Within OFR2, Co2Sn3 in P-3m1 is found to have a formation energy of 0.03 eV per atom.

Within GLLB-SC, As2Se3 in C2/m (remark: doubtful) is found to have a hole mass (harmonic mean over directions) of 0.525 m_e.

Within hybrid DFT (HSE06), Nb5Si3 in P63/mcm is found to have a calculated band gap of 0.00 eV. Experiment gives Nb5Si3 (I4/mcm) a band gap of 0 eV (metallic, no gap).

Ir6CoSi7 in P4/mmm was studied in DFT (PBEsol), where its calculated band gap equals 0.00 eV.

Li8Zn in I4/mmm was studied in DFT (r2SCAN), where its formation energy equals -0.04 eV per atom.

Cd3MgS2Te2 in R3m was studied in r2SCAN+rVV10, where its volume equals 29.1 Å³ per atom.

YTaO4 in P-4m2 (on the lattice of BiTaO4) was studied in DFT (r2SCAN), where its mean distance to the nearest neighbour equals 2.090 Å and its mean distance from the Y site to its 4 nearest neighbours equals 2.188 Å.

Within SCAN, Li4CuBr5 in R3m (+2% axial strain in the [11-20] direction) is found to have a hole mass (harmonic mean over directions) of 1.502 m_e.

Within r2SCAN+D3(BJ)+SOC, CaC2-type YC2 (+5.4% [100]/[001] shear strain) is found to have a density of states within about 0.2 eV of the Fermi level of 0.245 states/eV per atom, a mean Fermi velocity of 9.467 10⁵ m/s, an energy relative to the unstrained cell of 1.528 meV/atom and a shear stress of 0.651 GPa.

Within BLYP+D3, Mg4CdHgS6 in P1 is found to have a mean electron effective mass of 0.24 electron masses.

Within SevenNet-0+D3(BJ) (machine-learned potential), CFN in I4mm is found to have a lowest optical phonon at the zone centre (negative if imaginary) of 187.6 cm⁻¹.

Within hybrid DFT (HSE06), kyanite (Al2SiO5) in P-1 is found to have a calculated band gap of 7.72 eV. Experiment gives it a band gap of 9.4 eV (kyanite, 300 K, normal-incidence specular reflectance).

Within r2SCAN+D3(BJ), C4F6 in R-3m (+2% (0001) biaxial strain) is found to have a lowest optical phonon at the zone centre (negative if imaginary) of -41.32 cm⁻¹.

Within PET-OMat-S (machine-learned potential), In2Al5P3As4 in R3m is found to have an elastic constant C44 of 32.25 GPa, a Poisson's ratio (Hill average) of 0.265, a Vickers hardness (empirical estimate) of 5.540 GPa, a longitudinal speed of sound in a polycrystal of 5.526 km/s, a transverse speed of sound in a polycrystal of 3.126 km/s and an elastic Debye temperature of 359.2 K.

B6PN3Sb2 in P3m1 was studied in GAM, where its lowest optical phonon at the zone centre (negative if imaginary) equals 40.80 cm⁻¹.

HfV3In2C2 in P3m1 was studied in BLYP (remark: doubtful: it includes the strain energy of another functional's geometry), where its formation energy equals -0.38 eV per atom.

Within MGGAC, MnCo7 in Fm-3m (+2% (001) biaxial strain) is found to have a net magnetic moment of 1.94 μB per atom.

Within MACE-MPA-0 (machine-learned potential), Ta3WAs4 in Pm is found to have an energy relative to the Cc order of 1.958 meV/atom.

Au3PS4 in I-42m was studied in optB88-vdW (remark: doubtful: it includes the strain energy of another functional's geometry), where its formation energy equals -0.01 eV per atom.

Within DFT (PBEsol), Mo3Te4 in R-3 is found to have a lattice constant a of 10.11 Å, a lattice constant c of 11.74 Å, a density of 7.661 g/cm³ and a mean distance to the nearest neighbour of 2.695 Å. As measured, Mo3Te4 (R-3) has a = 10.179, c = 11.674 Å (trigonal Chevrel phase, hexagonal setting, diffraction).

In2SnI6 in R3 was studied in SCAN+rVV10, where its volume equals 43.0 Å³ per atom.

Sc2Se2Te in Immm (-0.5% (001) biaxial strain) was studied in PET-OMat-S (machine-learned potential), where its volume equals 27.0 Å³ per atom.

Within DFT (LDA), CoPtIr2Si4 in Pm is found to have a formation energy of -0.74 eV per atom.

Within PBEsol+DMFT, Lu4FeZn3 in P4/mmm is found to have a largest lasting moment of a d shell in the paramagnet of 0.489 μB, a largest instantaneous moment of a d shell of 1.762 μB and a mass enhancement of the quasiparticles of 1.153.